First-principles data

HISS predicts that Ba₂SrFe₃O₉ [P-3m1] has a magnetic moment per atom of 0.80 μB/atom.
HSE03 gives Cu₄ZnGa₃ [R-3m] a mean density of states in a window of roughly ±0.2 eV centred on E_F of 0.245 states/eV per atom.
MACE-MPA-0 (machine-learned potential) predicts that Gd₂CoAl₄Pb₂ [I4/mmm] has an elastic stiffness coefficient c44 of 33.26 GPa, a Poisson's ratio (Hill) of 0.250, a speed of sound (longitudinal, polycrystalline) of 4.207 km s⁻¹, a polycrystalline transverse sound velocity of 2.428 km s⁻¹ and a Debye temperature from elastic wave velocities of 289.3 K.
HSE06 gives Nb₃Ta₂Mo₂ [R-3m] a mean density of states in a window of roughly ±0.2 eV centred on E_F of 0.800 states/eV per atom, a Voigt–Reuss–Hill shear modulus of 38.41 GPa, a Young's modulus (Voigt–Reuss–Hill average) of 108.7 GPa, an elastic stiffness coefficient c11 of 255.2 GPa, an elastic stiffness coefficient c12 of 202.9 GPa and an elastic stiffness coefficient c13 of 168.7 GPa.
SevenNet-0 (machine-learned potential) gives KIn3I4 [Cmmm] a ΔH_f of -0.84 eV/atom.
r2SCAN predicts that Ba₂TlNbO₆ [Fm-3m] has a relative energy vs. the I4/m polymorph of 3.27 meV per atom.
r2SCAN predicts that Ba₂MnZn₂As₂O₂ [I4/mmm] (spin polarisation off) (remark: doubtful: it includes the strain energy of another functional's geometry) has an energy difference ΔE with respect to the ferromagnetically initialised state of 2839 meV per Mn atom.
GW (G0W0@r2SCAN) gives MgSO [Imm2] a computed VBM–CBM gap of 2.64 eV.
r2SCAN predicts that Y2O2Te [I4/mmm] (+2% biaxial strain in the (110) plane, other dimensions held) has a minimum optical phonon frequency ω_min at the Γ point (imaginary modes negative) of 44.57 cm-1, a one-third of the trace of the high-frequency dielectric tensor of 6.262 and a n_avg (long-wavelength limit, mean over directions) of 2.502.
PET-OMat-S (machine-learned potential) gives MnFe₁₄Si [Cmmm] (ε = +2.25% along [100], all other strain components zero) an E(ε) − E(0) of 3.665 meV per atom and a tension-positive uniaxial stress of 4.486 GPa.
Stillinger-Weber (force field) gives Cd₃Hg₃S₄Te₂ [P3m1] a volume per atom of 27.5 Å^3/atom.
HSE06 gives YLu3Cu4C4 [Amm2] (remark: doubtful: it includes the strain energy of another functional's geometry) an energy per atom referenced to the I-42m atomic arrangement of 0.261 meV per atom.
r2SCAN predicts that InAg₂Sn₄ [C2/m] has a mean density of states in a window of roughly ±0.2 eV centred on E_F of 0.443 states/eV per atom.
PBEsol gives LiBaSrO₆At [F-43m] a bulk elastic modulus of 85 GPa.
Experiment gives CdSe (F-43m) an electron mass of 0.119 m_e (film, doped, 10.5 nm, 4.2 K, cyclotron resonance). OFR2 gives zinc-blende CdSe ([111] axis strained uniaxially by +2.25%) an average electron effective mass of 0.07 m₀.
revTPSS predicts that Rb₂Cu₆SnGe [R3m] (remark: doubtful: it includes the strain energy of another functional's geometry) has a ΔH_f of 0.32 eV/atom.
N12 gives UV₂ [Fd-3m] ([001] axis strained uniaxially by +3%) a volume per atom of 16.0 Å^3/atom.
PBEsol predicts that Zn3PrBi2 [P-3m1] (+1.2% biaxial strain in the (0001) plane) has a magnetic moment per atom of 0.43 μB/atom.
PBEsol gives Ni₃Fe [Pmmn] ((001) biaxial strain, ε_∥ = -3%, ε_⊥ = 0) a mean nearest-neighbour (NN) spacing of 2.387 Å, a shortest center-to-vertex distance in the Ni coordination polyhedron of 2.382 Å and a distance from Ni to its farthest first-shell neighbor of 2.465 Å.
r2SCAN predicts that In₃AlNP₃ [Amm2] has a ΔH_f of -0.24 eV/atom.
PBEsol predicts that Ru₂Ni₃PtAl₆ [P4/mmm] (remark: without LO-TO splitting) has a maximum zone-center phonon frequency (no LO-TO splitting) of 400 cm-1.
In the lab, GaAgO2 (Pna21) shows a volume of 13.59 Å³/atom (293 K, diffraction). PBEsol gives delafossite GaAgO₂ [R-3m] a volume per atom of 11.9 Å^3/atom.
r2SCAN predicts that In₃Al₂P₃As₂ [R3m] has a lattice parameter a of 4.106 Å, a c-axis length of 50.46 Å, a mass per unit volume of 4.335 g/cm3 and a mean nearest-neighbour (NN) spacing of 2.483 Å.
PBEsol+DMFT predicts that BaZrPd₂Sb₂ [P-3m1] (-3% equibiaxial strain in (0001)) has a max. long-lived d moment (PM state) of 0.021 μ_B, a max. instantaneous d moment of 0.695 μ_B and an effective mass enhancement of 1.007.